## KNaSmTaO5 (space group P4/nmm, No. 129), Ag replacing Na (Ag_Na), 1 of 4 replaced
hybrid DFT (HSE06) results
remark: doubtful: the cells may be in different spin or electronic states, so their differences needn't come from the stated change
calculated largest eigenvalue gap in the neighborhood of the Fermi level: 3.326 eV
calculated electronic gap between occupied and empty levels: 3.326 eV

## Mg2CdZn2Se5 (space group P1), neutral Mg vacancy (site 2 of 2), 30-atom cell
DD-r2SCANH results
remark: doubtful: the moment doesn't fit the electron count, so bands are partly filled on this k-mesh
calculated largest eigenvalue gap in the neighborhood of the Fermi level: 1.783 eV
calculated electronic gap between occupied and empty levels: 0.000 eV
total spin magnetic moment of the cell: 1.5 μB
maximum site-projected spin moment: 0.365 μB

## cesium lithium antimonide (Cs2LiSb) (space group Cmcm, No. 63)
SCAN+rVV10 results
calculated largest eigenvalue gap in the neighborhood of the Fermi level: 1.248 eV
calculated electronic gap between occupied and empty levels: 1.248 eV

## cesium rubidium gold chloride (CsRbAuCl) (space group R3m, No. 160)
MGGAC results
calculated largest eigenvalue gap in the neighborhood of the Fermi level: 2.920 eV
calculated electronic gap between occupied and empty levels: 2.920 eV

## aluminum niobium oxide (AlNbO4) (space group F-43m, No. 216), neutral Nb-site vacancy (V_Nb), supercell size: 24 atoms
hybrid DFT (HSE06) results
remark: doubtful: the run may have ended in a false, metastable or unconverged electronic or spin state
calculated largest eigenvalue gap in the neighborhood of the Fermi level: 1.662 eV
calculated electronic gap between occupied and empty levels: 0.272 eV
maximum site-projected spin moment: 0.964 μB

## In3Ga2Al3As8 (space group Cm), Sn substituting for Al (site 1 of 3), 1 in 9
DFT (PBEsol) results
calculated largest eigenvalue gap in the neighborhood of the Fermi level: 0.234 eV
calculated electronic gap between occupied and empty levels: 0.000 eV

## ferroelectric LiNbO3, Cu replacing Li (Cu_Li), 1 of 8 replaced
DFT (PBEsol) results
calculated largest eigenvalue gap in the neighborhood of the Fermi level: 1.506 eV
calculated electronic gap between occupied and empty levels: 1.506 eV
experiment: undoped LiNbO3 (R3c): band gap 4.0 eV (approximate)

## In3Ga5Se6S2 (space group P3m1, No. 156)
DFT (r2SCAN) results
calculated largest eigenvalue gap in the neighborhood of the Fermi level: 0.904 eV
calculated electronic gap between occupied and empty levels: 0.904 eV

## Ga2Al3N5 (space group R3m)
HSE03 results
calculated largest eigenvalue gap in the neighborhood of the Fermi level: 3.968 eV
calculated electronic gap between occupied and empty levels: 3.968 eV
experiment: Al0.6Ga0.4N (alloy, wurtzite, P63mc): band gap 4.72 eV (film, 295 K, optical transmission)

## SiC (space group P3m1, No. 156), Se replacing C (Se_C) (site 5 of 5), 1 of 20 replaced
hybrid DFT (HSE06) results
calculated largest eigenvalue gap in the neighborhood of the Fermi level: 1.005 eV
calculated electronic gap between occupied and empty levels: 1.005 eV
experiment: undoped SiC (phase not stated): band gap 3.23 eV (one of several polytypes)

## Bi2Si3O9 (space group P6_3/m, No. 176)
r2SCAN+D3(BJ) results
calculated largest eigenvalue gap in the neighborhood of the Fermi level: 4.275 eV
calculated electronic gap between occupied and empty levels: 4.275 eV

## InGaO3 II, Be replacing In (Be_In), 1 of 6 replaced
hybrid DFT (HSE06) results
calculated largest eigenvalue gap in the neighborhood of the Fermi level: 2.608 eV
calculated electronic gap between occupied and empty levels: 0.300 eV
total spin magnetic moment of the cell: 1 μB
maximum site-projected spin moment: 0.342 μB
experiment: undoped InGaO3 (β-Ga2O3 type, C2/m): band gap 3.3 eV (approximate)

## Ga3Al3AsSb5 (space group Pm), Zn substituting for Ga (site 1 of 3), 1 in 6
DFT (PBEsol) results
calculated largest eigenvalue gap in the neighborhood of the Fermi level: 0.206 eV
calculated electronic gap between occupied and empty levels: 0.000 eV

## yttrium ruthenium iodide (Y6RuI10) (space group P-1, No. 2), neutral Y-site vacancy (V_Y) (site 2 of 3), supercell size: 34 atoms
CAM-B3LYP results
remark: doubtful
calculated largest eigenvalue gap in the neighborhood of the Fermi level: 2.952 eV

## CaInClBr2 (space group Cmcm, No. 63), neutral Br-site vacancy (V_Br), supercell size: 30 atoms
hybrid DFT (HSE06) results
calculated largest eigenvalue gap in the neighborhood of the Fermi level: 2.395 eV
calculated electronic gap between occupied and empty levels: 0.923 eV
total spin magnetic moment of the cell: 1 μB
maximum site-projected spin moment: 0.134 μB

## chalcopyrite ZnSnAs2, Ta replacing Zn (Ta_Zn), 10% Ta doping
hybrid DFT (HSE06) results
remark: doubtful
calculated largest eigenvalue gap in the neighborhood of the Fermi level: 0.362 eV
experiment: undoped ZnSnAs2 (chalcopyrite, I-42d): band gap 0.73 eV (at Γ)